compound; symmetry; system; theory; remark; result; lab value
Ge15Si; Pm; -; DFT-PBEsol; -; volume per atom 22.7 Å³/atom; -
indium gallium zinc oxide; R3m; -2% biaxial strain in the (0001) plane; DFT-PBEsol; -; "strain energy 8.514 meV atom⁻¹; mean in-plane stress (negative in compression) -6.050 GPa"; -
AlB₅N₆; Amm2; at 6 GPa; rev-vdW-DF2; -; "cell parameter a 5.960 Å; b lattice parameter 2.576 Å; cell parameter along the c axis 13.70 Å; density 2.607 g/cm^3; mean NN distance 1.468 Å; minimum distance from N to its nearest neighbors 1.370 Å"; -
ScBiSeTe₂; -; nanosheet; DFT (LDA); -; ionisation energy 5.59 eV; -
ordered Ta₀.₅Nb₀.₅N; Pmm2; -; DFT-PBEsol; doubtful: it includes the strain energy of another functional's geometry; E_f -1.34 eV/atom; -
niobium(IV) telluride; -; nanosheet; DFT-PBE; -; "mean NN distance 2.814 Å; thickness d from the bottommost to the topmost atom 3.712 Å; cell parameter a 3.663 Å; Te-site bond length averaged over the 3 nearest neighbours 2.814 Å"; -
HfWZr₂Se₈; -; nanosheet; DFT-PBE; -; work function φ 5.04 eV; -
SnO2; Pbcn; on the lattice of TiO2; DFT-PBEsol; -; average electron effective mass 0.25 m_e; unstrained SnO2 (P42/mnm): electron mass 0.3 m_e (density-of-states)
cubic lanthanum aluminium oxide; Pm3̄m; -; WC; doubtful; directionally averaged hole effective mass (harmonic mean) 0.900 m_e; -
yttrium monoaluminate; R32; at 8 GPa; DFT-PBEsol; -; "cell parameter a 5.285 Å; cell parameter along the c axis 13.46 Å; density 5.015 g/cm^3; mean NN distance 1.978 Å; minimum distance from Y to its nearest neighbors 2.107 Å; maximum distance from Y to its first-shell neighbors 2.359 Å"; YAlO3 (perovskite, Pnma) at ambient pressure: density 5.37 g/cm³ (single crystal)
AuPt; P6̄m2; -; DFT-r2SCAN; -; "density of electronic states g(E) within roughly 0.2 eV on either side of the Fermi level 0.461 states/eV per atom; average band velocity magnitude at EF 7.712 10⁵ m/s; VRH shear modulus G 49.23 GPa; VRH Young's modulus 136.8 GPa; relative energy E_rel vs. the CuPt-type polymorph 19.08 meV atom⁻¹; polycrystalline Poisson's ratio ν (Hill average) 0.390"; -
hessite (disilver telluride); -; +1.5% biaxial strain in the (001) plane; DFT (LDA); -; density of electronic states g(E) within roughly 0.4 eV on either side of the Fermi level 0.151 states/eV per atom; -
ordered Ga₀.₅Al₀.₅N; Cm; -2% biaxial strain in the (001) plane; DFT-PBE; -; average electron effective mass 0.25 m_e; -
CrMoSe₆; Fm3̄m; -; DFT (LDA); -; "density of electronic states g(E) within roughly 0.2 eV on either side of the Fermi level 1.000 states/eV per atom; spin polarization near the Fermi level 22.44 %; largest on-site spin moment 1.784 μB"; -
PtTaS₄; P2/m; at 2 GPa; DFT-PBE; -; density of electronic states g(E) within roughly 0.2 eV on either side of the Fermi level 0.560 states/eV per atom; -
GaAlO3; R32; -; DFT (LDA); -; computed direct band gap 4.174 eV; GaAlO3 (alloy, R-3c): band gap 6.45 eV (film, XPS energy-loss onset)
Hg5SSe4; R3m; -1% uniaxial strain along [0001]; DFT-PBEsol; -; computed band gap Eg 0.00 eV; -
SnGe3Se4; Pm; -2% uniaxial strain along [100]; rev-vdW-DF2; -; "maximum distance from Sn to its first-shell neighbors 2.807 Å; average lateral strain 0.625 %"; -
SnPbBa₂O₆; P4/mmm; -; DFT-PBEsol; doubtful; density of electronic states g(E) within roughly 0.2 eV on either side of the Fermi level 0.046 states/eV per atom; -
Ti3Mn3InBi; Amm2; -; PET-OMat-S (machine-learned potential); -; E_f 0.06 eV/atom; -
germanium carbide; -; nanosheet; revPBE+D3(BJ); -; electron affinity (EA) 2.56 eV; -
Al3SbAs2; P3m1; -; DFT-PBE; -; E_f -0.35 eV/atom; -
Ti₂ZrBa₃O₉; P4mm; +1.5% biaxial strain in the (001) plane; DFT-PBEsol; -; "cell parameter a 4.114 Å; cell parameter along the c axis 11.99 Å; density 6.082 g/cm^3; mean NN distance 2.167 Å; minimum distance from O to its nearest neighbors 1.922 Å; maximum distance from O to its first-shell neighbors 2.120 Å"; -
W3MoS8; P-6m2; +4.5% biaxial strain in the (0001) plane; DFT-PBE; -; computed band gap Eg 0.17 eV; Mo0.25W0.75S2 (alloy, P63/mmc): band gap 2.27 eV (1 layer, 300 K, scanning tunnelling spectroscopy)